## tetragonal AlCu₂Ni(1 0 0) slab in I4/mmm, tetragonal, 7.0 Å thin film
r²SCAN results
density of states within about 0.2 eV of the Fermi level: 0.424 states/eV per atom

## TiBi4 in C2/c
GGA-PBEsol results
remark: doubtful: it relaxed to a cell whose proportions differ from the given one's by over 8%
density of states within about 0.2 eV of the Fermi level: 0.654 states/eV per atom

## hexagonal AlPtU in P-62m, hexagonal
GGA-PBEsol results
density of states within about 0.2 eV of the Fermi level: 1.704 states/eV per atom
spin polarisation near the Fermi level: 69.23 %
largest spin moment on one atom: 1.732 μB
measured: ordered moment = 1.16 μB (for U, 2 K, polarized neutron diffraction)

## tetragonal ZnMg₂Ba₃(1 0 1) slab in P4/mmm, tetragonal, 11.7 Å thin film
GGA-PBEsol results
density of states within about 0.2 eV of the Fermi level: 0.982 states/eV per atom

## hexagonal SnCa₃ in P6₃/mmc, hexagonal
r2SCAN-L results
density of states within about 0.2 eV of the Fermi level: 0.328 states/eV per atom

## cubic CoMoNb₂ in Fm-3m, cubic
rev-vdW-DF2 results
density of states within about 0.2 eV of the Fermi level: 0.823 states/eV per atom
mean Fermi velocity: 3.294 10⁵ m/s
spin polarisation near the Fermi level: 33.71 %
largest spin moment on one atom: 0.970 μB

## GaAlNAs in P2221, (110) surface, 10.7 Å film
GGA-PBEsol results
density of states within about 0.2 eV of the Fermi level: 0.153 states/eV per atom

## orthorhombic CuNb₂Si₂(1 0 0) slab in Immm, orthorhombic, 7.3 Å thin film
GGA-PBEsol results
density of states within about 0.2 eV of the Fermi level: 0.755 states/eV per atom

## Ta3Nb8 in C2/m, (001) surface, 18.6 Å film
r2SCAN+SOC results
density of states within about 0.2 eV of the Fermi level: 1.297 states/eV per atom

## monoclinic V₂TaN(0 1 0) slab in C2/m, monoclinic, 8.7 Å thin film
MVS results
density of states within about 0.2 eV of the Fermi level: 0.619 states/eV per atom

## tetragonal In₂ZnPd₂(1 0 0) slab in P4/mbm, tetragonal, 3.4 Å thin film
GGA-PBEsol results
density of states within about 0.2 eV of the Fermi level: 0.571 states/eV per atom

## monoclinic Cu₇Co(0 1 0) slab in P2₁/m, monoclinic, 5.0 Å thin film
r²SCAN results
remark: doubtful: the cell isn't fully relaxed
density of states within about 0.2 eV of the Fermi level: 0.466 states/eV per atom
spin polarisation near the Fermi level: -8.82 %
largest spin moment on one atom: 2.021 μB

## trigonal dihafnium nitride(11-20) slab in P-3m1, trigonal, 14.4 Å thin film
r2SCAN+SOC results
density of states within about 0.2 eV of the Fermi level: 0.618 states/eV per atom

## tetragonal CoZrGe(1 0 0) slab in P4/nmm, tetragonal, 5.7 Å thin film
r²SCAN results
density of states within about 0.2 eV of the Fermi level: 0.632 states/eV per atom

## Co₂CaP₂, (100) film, ~8 Å thick, indexed on the ordered crystal's axes, outermost Ca replaced by Ba
mBEEF results
density of states within about 0.2 eV of the Fermi level: 0.689 states/eV per atom

## Nb2RuAl3 in P63/mmc, (10-10) surface, 4.5 Å film
optB88-vdW results
density of states within about 0.2 eV of the Fermi level: 0.560 states/eV per atom